When Mg7Ni4V4O17 (space group P-1) is calculated with HSE06, the largest site-resolved magnetic moment is 1.67 μ_B, the volume magnetization μ_0M is 0.00 T and the min(E_non-FM) − E_FM is -27 meV per magnetic atom.
When BaCu2O4 (space group Cmmm) is calculated with HSE06, the theoretical direct gap E_g^dir is 3.01 eV.
We ran r2SCAN on CoGa5O9 (space group P-3) and found that its volume per atom is 9.5 A^3/atom.
We ran rev-vdW-DF2 on chalcostibite CuSbS2 and found that its formation energy is -0.22 eV/atom. Measurements on it find a formation enthalpy of -127 kJ/mol (at 298 K, by electromotive force measurements).
When Cs8TlPb8Br23 (space group Cm) is calculated with r2SCAN+rVV10, the magnetization M is 0.00 μB per atom.
We ran r2SCAN+D4 on ThTe2 (space group P-62m) and found that its formation energy is -1.43 eV/atom.
We ran r2SCAN+rVV10 on cubic antiperovskite Sr3SnO and found that its shear elastic modulus is 42 GPa and its elastic modulus (E) is 98 GPa.
When InBH4 (space group P42/nmc) is calculated with r2SCAN, the volume per atom is 12.8 A^3/atom.
When CrSi2P4 (space group R3m) is calculated with r2SCAN, the formation energy is -0.24 eV/atom.
When ordered Sn0.5Ge0.5O2 (space group I41md) is calculated with r2SCAN, the formation energy is -1.79 eV/atom.
When Mg6Cu16Si7 (space group Fm-3m) is calculated with r2SCAN, the magnetization M is 0.00 μB per atom.
We ran PBEsol on PtSiS (space group P213) and found that its bulk modulus K is 167 GPa.
We ran HSE06 on Y3Sc2Ga3O12 (space group P31m) and found that its theoretical direct gap E_g^dir is 4.79 eV.
When the Mg8Rh4BeB23 (31-1) surface (space group Pm) is calculated with r2SCAN, the E_surf is 2.00 J m⁻².
When PdAlSi (space group F-43m) is calculated with r2SCAN, the shear elastic modulus is 34 GPa and the elastic modulus (E) is 93 GPa.
We ran r2SCAN+rVV10 on the wurtzite-stannite Cu2CdSiS4 (110) surface and found that its E_surf is 0.49 J m⁻².